Q: What does DFT-r2SCAN give for a nitrogen-on-oxygen substitution (N_O) (6-fold site) in tetragonal ordered SrZr₀.₅Ti₀.₅O₃ (No. 87) (dopant: N, 16.7%)?
A: The lattice constant a is 5.658 Å, the lattice constant c is 8.264 Å, the mean distance from the doped site to its 2 nearest neighbours is 2.088 Å and the change in volume per atom is 2.102 %.

Q: What does DFT-PBEsol give for γ-brass Ir₂Zn₁₁?
A: The lattice constant a is 8.989 Å.
When it is measured, a = 9.107 Å (diffraction).

Task: estimate the DFT-PBE result for a sheet of CdCl2.
Answer: lattice constant a 3.911 Å and height between the outermost atoms 2.877 Å

Q: What does DFT-PBE give for a zinc-on-lithium substitution (Zn_Li) in hexagonal Li₂AuP (No. 194) (1 in every 16 substituted)?
A: The lattice constant a is 4.303 Å, the lattice constant c is 7.784 Å, the mean distance from the doped site to its 11 nearest neighbours is 2.749 Å and the change in volume per atom is 0.299 %.

Q: What does DFT-PBEsol give for rhombohedral CrTiCN (No. 160) (+2% biaxial strain in the (0001) plane) (remark: not the ground state)?
A: The lattice constant a is 3.019 Å and the lattice constant c is 13.99 Å.

Q: What does DFT-PBEsol give for Si substituting for Al in Al4Sb3As (P-43m) (1 in 16)?
A: The lattice constant a is 6.046 Å, the mean distance from the doped site to its 4 nearest neighbours is 2.591 Å and the change in volume per atom is -0.021 %.

Q: What does DFT-PBEsol give for double perovskite Ba₂CaMoO₆?
A: The lattice constant a is 8.352 Å, the density is 5.777 g/cm³, the mean distance to the nearest neighbour is 2.159 Å and the shortest distance between two atoms is 1.916 Å.
In experiments on it, a = 8.376 Å.

Task: estimate the DFT-r2SCAN result for monoclinic Al₃B₅N₈ (No. 8).
Answer: lattice constant a 18.21 Å, lattice constant b 2.767 Å and lattice constant c 4.819 Å

Q: What does DFT-PBEsol give for Zr substituting for Ti (site 2 of 2) in HfTi3N4 (Cmmm) (under +1% of biaxial strain in the (001) plane ({110} on the underlying cubic axes), 16.7% Zr)?
A: The lattice constant a is 6.115 Å, the lattice constant b is 8.665 Å, the lattice constant c is 3.079 Å, the mean distance from the doped site to its 6 nearest neighbours is 2.186 Å and the change in volume per atom is 1.963 %.

Q: What does DFT-r2SCAN give for an arsenic-on-carbon substitution (As_C) in rhombohedral Si₇C (No. 146) (1 in every 4 substituted)?
A: The lattice constant a is 8.964 Å, the lattice constant c is 5.662 Å, the mean distance from the doped site to its 4 nearest neighbours is 2.434 Å and the change in volume per atom is 3.493 %.

Q: What does DFT-PBE give for rhombohedral cadmium metastannate (No. 155)?
A: The lattice constant a is 5.629 Å and the lattice constant c is 14.57 Å.

Task: estimate the DFT-PBE result for Al13Os4 (P-1).
Answer: lattice constant a 4.237 Å, lattice constant b 7.825 Å and lattice constant c 9.113 Å